| Formula | Symmetry | System | Method | Remark | Calculated band gap [eV] | experiment |
|---|---|---|---|---|---|---|
| CdZnTe2 | Cm | (010) surface, 8.8 Å film | PBE | - | 1.6 | - |
| CdMg2ZnSe4 | P-42m | - | HSE06 | - | 2.6 | - |
| Ga2TeSe | P-3m1 | sheet, 3 layers | HSE06@PBE | - | 1.3 | GaTe0.5Se0.5 (alloy, monoclinic, C2/m): band gap 1.8 eV (nanostructure, photoluminescence) |
| Sn2GeSeTe2 | P3m1 | - | HSE06@PBE | doubtful: the step to a band edge, which was taken from another method's bands, may not hold here | 0.2 | - |
| Ge2SbGaTe2Se3 | P3m1 | - | r2SCAN | doubtful: the gap is so narrow that the bands may be crossed or inverted | 0.1 | - |
| 3R-Nb2CS2 | - | - | LDA | - | 0.0 | Nb2CS2 (MXene): band gap 0 eV (a metal, no gap) |
| MgCdSTe | R3m | - | RPBE+D3 | - | 0.9 | - |
| BaSrTi2O6 | I4mm | - | PBEsol0 | - | 4.0 | Ba0.5Sr0.5TiO3 (alloy, Pm-3m): optical gap 3.96 eV (film) |
| GaI3O9 | P6_3 | - | HSE06@PBE | - | 4.9 | optical gap 3.94 eV (at an unstated temperature, by optical measurement) |
| AlN | F-43m | (110) surface, 10.8 Å film | revPBE+D3(BJ) | - | 2.7 | bulk AlN (zinc blende, F-43m): band gap 5.34 eV (indirect) |
| NbWSn2S8 | Cm | - | optB86b-vdW | - | 0.0 | - |
| TiVGe4 | F222 | - | LDA | - | 0.0 | - |
| MoSSe | Cm | - | LDA | - | 0.7 | MoSSe (P3m1): band gap 1.96 eV (film, 1 layer, 13 K, scanning tunnelling spectroscopy) |
| LuScOs4 | P6_3mc | - | MS2 | - | 0.0 | - |
| K2NaAlH6 | Fm-3m | - | HSE06@PBE | - | 3.5 | - |
| vacancy-ordered double perovskite Rb2SnBr6 | Fm-3m | (111) surface, 6.1 Å film | PBE0@PBE | - | 3.6 | - |
| BaCaF4 | R-3m | (11-20) surface, 6.2 Å film | optB88-vdW | - | 5.3 | - |
| NiCu5 | C2/m | (100) surface, 18.4 Å film | PBE | - | 0.0 | - |
| BaTl2 | P6_3/mmc | - | PW91 | - | 0.0 | - |
| CoAu | P4/mmm | (110) surface, 9.8 Å film | PBEsol | - | 0.0 | - |
| cerussite (PbCO3) | - | (001) surface, 4.3 Å film | HSE06@PBE | - | 4.8 | bulk PbCO3 (Pnma): band gap 4.4 eV |
| K8SnSi3O12 | Pm | - | HSE06@PBE | - | 4.8 | - |
| α-quartz GeO2 | P3_221 | (0001) surface, 5.8 Å film | HSE06 | - | 3.5 | bulk GeO2 (hexagonal, quartz type, P3121): band gap 6.6 eV |
| rhombohedral LaAlO3 | R-3c | - | HSE06 | - | 5.5 | band gap 5.6 eV (single crystal, optical measurement) |